Simulation summary

r2SCAN+U predicts that UWO5 (uranium tungsten oxide) (P2221) has an energy of formation of -2.8 eV/atom.
r2SCAN predicts that ThOsAl2Si (thorium osmium aluminum silicide) (I4mm) has a volume of 19 Å³/atom.
r2SCAN+U predicts that NaCo2OsO6 (sodium cobalt osmium oxide) (Fdd2) has a density of 6.34 g/cm³ and an energy above competing phases of 164 meV/atom.
r2SCAN gives NiPtSi (nickel platinum silicide) (P-62m) a bulk modulus of 229 GPa.
r2SCAN+rVV10 gives AuAlO3 (C2/m) a volume of 12 Å³/atom.
r2SCAN gives TiNi2Cu intermetallic (Pmmn) a net moment of 0.0 μB/atom.
r2SCAN+rVV10 gives NiTa2S5 (nickel tantalum sulfide) (Cmcm) a volume of 20 Å³/atom.
PBE gives CsKIBr (P3m1) a calculated band gap of 3.8 eV.
r2SCAN+rVV10 predicts that Na3Al5P6 (sodium aluminum phosphide) (P31m) has a net moment of 0.0 μB/atom.
r2SCAN+rVV10 predicts that MgIn2Po4 (Imma) has a volume of 35 Å³/atom.
r2SCAN gives ordered YMg0.5Zn1.5 (R-3m) a net moment of 0.0 μB/atom.
r2SCAN predicts that LiZrPtGa (F-43m) has a calculated least direct gap of 2.00 eV.
DD-r2SCANH with spin-orbit coupling gives CaTeO3 (P21) an excess of the least direct gap over the band gap by DD-r2SCANH of 0.00 eV.
r2SCAN predicts that NaLuPb intermetallic (P63/mmc) has an energy of formation of -0.3 eV/atom.
HSE06 gives Ca4La2SiTe5 (P-3m1) a calculated least direct gap of 0.55 eV.
As measured, CrNbO4 (alloy, P42/mnm) has a band gap of 2.39 eV (UV-vis diffuse reflectance). r2SCAN+rVV10 gives CrNbO4 (chromium niobium oxide) (Pnc2) a calculated band gap of 1.8 eV.
r2SCAN gives CaCoOS (P63mc) an energy of formation of -1.9 eV/atom.
r2SCAN, against HSE06's band edges gives Ta_Hf in scheelite-type HfGeO4 a defect's donor level, below the conduction-band bottom of 1.77 eV, a defect's acceptor level, above the valence-band top of 5.92 eV and a defect's deepest level, from the nearer band edge of 1.77 eV.
r2SCAN+rVV10 gives CaNbN2 (calcium niobium nitride) (R-3m) a density of 5.56 g/cm³, a cohesive energy of 6.09 eV/atom and a states at Fermi level of 0.40 per eV per atom.
r2SCAN+rVV10 predicts that Rb2HgBr4 (P21/m) has a density of 4.50 g/cm³, an energy above competing phases of 16 meV/atom and a cohesive energy of 2.57 eV/atom.
r2SCAN+rVV10 gives spinel MgCr2S4 a volume of 19 Å³/atom.
PBE predicts that Nb3Co4Si4 (niobium cobalt silicide) (Immm) has a bulk modulus of 214 GPa.
r2SCAN+rVV10 predicts that V3F7 (C2/c) has a net moment of 0.0 μB/atom.
r2SCAN predicts that Co9Pt intermetallic (Amm2) has a largest atomic moment of 1.98 μB, a magnetisation of 1.73 T, a size of the spin polarisation at Fermi level of 67 % and a lead of parallel spins over the best other order of 97 meV per magnetic atom.